crystal  symmetry  system  functional  remark  result  experimental value
monoclinic ScInCrF6  C2, No. 5  -  PBEsol  without LO-TO splitting  ω_max(Γ) 492 cm^-1  -
post-perovskite magnesium metagermanate  Cmcm, No. 63  Fe dopant on a Ge site (Fe_Ge), 25% Fe  HSE06  doubtful: the run may have ended in a false, metastable or unconverged electronic or spin state  calculated widest gap in the density of states around EF 3.298 eV; calculated electronic gap between occupied and empty levels 3.298 eV; total magnetization of the cell 2 μB; maximum local spin moment 1.883 μB  undoped MgGeO3 (Pbca): optical gap 5.68 eV (polycrystal, 295 K, diffuse reflectance)
ScTi2Ru3  P4/mmm  -  PET-MAD-S 1.6 (machine-learned potential)  -  formation enthalpy -0.80 eV/atom  -
tetragonal Y3Cu2Al(110) slab  P4/mmm, No. 123  9.7 Å film  r²SCAN+D3(BJ)-ATM  -  DOS within ~0.2 eV of EF 0.776 states/eV per atom  -
monoclinic Ti2Nb2In(110) slab  C2/m, No. 12  12.7 Å film  HSE06  -  calculated bandgap 0.00 eV  -
tetragonal MgHfAl2  P4/mmm, No. 123  -  AM05  -  DOS within ~0.4 eV of EF 0.346 states/eV per atom  -
orthorhombic Ba2MnS3  Pnma, No. 62  neutral Ba vacancy defect (Vac_Ba) (10-fold site), 48-atom cell  B3LYP  not the ground state; doubtful: the k-mesh, or the interpolation on it, may be too coarse  calculated electronic gap between occupied and empty levels 0.245 eV  -
tetragonal TiAl3N4(100) slab  I4/mmm, No. 139  4.1 Å film  HSE06  doubtful  work function 2.09 eV  -
rhombohedral Sc2GeS  R-3m, No. 166  N dopant on a S site (N_S), 1 in 7  PBEsol  -  DOS within ~0.4 eV of EF 0.436 states/eV per atom  -
monoclinic La2I5(001) slab  P2_1/m, No. 11  14.7 Å film  r2SCAN  -  work function 3.98 eV  -
cubic NaSr4B3N6  Im-3m, No. 229  neutral B on the N site (B_N), 28-atom cell  optB88-vdW  -  calculated electronic gap between occupied and empty levels 0.576 eV  -
ZrCrB  P4/nmm  (001) surface, 6.7 Å film  r2SCAN  -  mean distance to the closest neighbouring atom 2.334 Å; slab thickness between the outermost nuclei 4.692 Å; minimum distance between any two atoms 2.228 Å  -
rhombohedral Cd2AlIn3O8  R-3m, No. 166  -  PBEsol+D3  doubtful: it includes the strain energy of another functional's geometry  ΔE_mix vs. Fd-3m CdIn2O4 and Fd-3m CdAl2O4 25.36 meV/atom  -
K2CdSnS4  I-4  (100) surface, 7.2 Å film  r2SCAN  -  IP 6.00 eV  -
orthorhombic V2Al2B  Amm2, No. 38  -  r2SCAN  doubtful: the cell and its end members may not have kept one structure  ΔE_mix vs. Cmcm V2B3 and Cmcm V2Al3 274.3 meV/atom  -
Co2NiPt7Cu6  P1  -  MACE-MPA-0 (machine-learned potential)  -  GH 51.75 GPa; Young's modulus E in the Hill approximation 142.4 GPa; max. Γ phonon freq. (computed cell) 238.1 cm^-1; ΔE_mix vs. Cm CoNi4Cu3 and Cm CoPt4Cu3 -4.518 meV/atom; νH 0.376; speed of sound (longitudinal, polycrystalline) 4.198 km/s  -